DFT-HSE06 predicts that HgVBr2 in P2/c, No. 13 has a calculated smallest direct band-gap energy E_g,dir of 2.96 eV and a calculated electronic band gap E_g with SOC included of 2.51 eV. GW (G₀W₀@r²SCAN) predicts that Ba2WO5 in Pnma has a calculated smallest direct band-gap energy E_g,dir of 4.75 eV, a quasiparticle renormalization factor Z at the VBM of 0.75, a quasiparticle renormalization factor Z at the CBM of 0.80, a calculated electronic band gap E_g with SOC included of 4.68 eV and a calculated direct gap E_g,dir with spin-orbit coupling included of 4.72 eV. As measured, it has a band gap of 3.9 eV (powder, UV-vis diffuse reflectance). DFT-HSE06 predicts that C9H19B10N in P-1 has a calculated smallest direct band-gap energy E_g,dir of 5.19 eV and a calculated electronic band gap E_g with SOC included of 5.11 eV. r²SCAN+rVV10 gives RbK3Ag2Bi2 in Pm, No. 6 a calculated smallest direct band-gap energy E_g,dir of 1.35 eV and a calculated electronic band gap E_g with SOC included of 0.94 eV. GW (G₀W₀@r²SCAN) gives Be2Ge2AsP3 in C2, No. 5 a calculated smallest direct band-gap energy E_g,dir of 2.01 eV, a quasiparticle renormalization factor Z at the VBM of 0.78, a quasiparticle renormalization factor Z at the CBM of 0.79, a calculated electronic band gap E_g with SOC included of 1.66 eV and a calculated direct gap E_g,dir with spin-orbit coupling included of 1.97 eV. r²SCAN+rVV10 predicts that NaAlI4 in Pnma, No. 62 has a calculated smallest direct band-gap energy E_g,dir of 4.03 eV and a calculated electronic band gap E_g with SOC included of 3.79 eV. DFT-HSE06 predicts that GaAsO4 in I-4, No. 82 has a calculated smallest direct band-gap energy E_g,dir of 6.03 eV and a calculated electronic band gap E_g with SOC included of 5.69 eV. DFT-HSE06 predicts that Ba2AgCuSe2F2 in P-4m2, No. 115 has a calculated smallest direct band-gap energy E_g,dir of 2.41 eV and a calculated electronic band gap E_g with SOC included of 2.36 eV. DFT-r2SCAN gives Sr3Ta4O12F2 in R-3m a calculated smallest direct band-gap energy E_g,dir of 4.17 eV and a calculated electronic band gap E_g with SOC included of 3.80 eV. DFT-HSE06 gives Y6RuO12 in R-3, No. 148 a calculated smallest direct band-gap energy E_g,dir of 1.13 eV. DFT-HSE06 gives C2H9N4O5P in P-1, No. 2 a calculated smallest direct band-gap energy E_g,dir of 6.40 eV and a calculated electronic band gap E_g with SOC included of 6.38 eV. GW (G₀W₀@r²SCAN) gives SrBiO3 in R3 a calculated smallest direct band-gap energy E_g,dir of 3.41 eV, a quasiparticle renormalization factor Z at the VBM of 0.75, a quasiparticle renormalization factor Z at the CBM of 0.77, a calculated electronic band gap E_g with SOC included of 3.34 eV and a calculated direct gap E_g,dir with spin-orbit coupling included of 3.40 eV.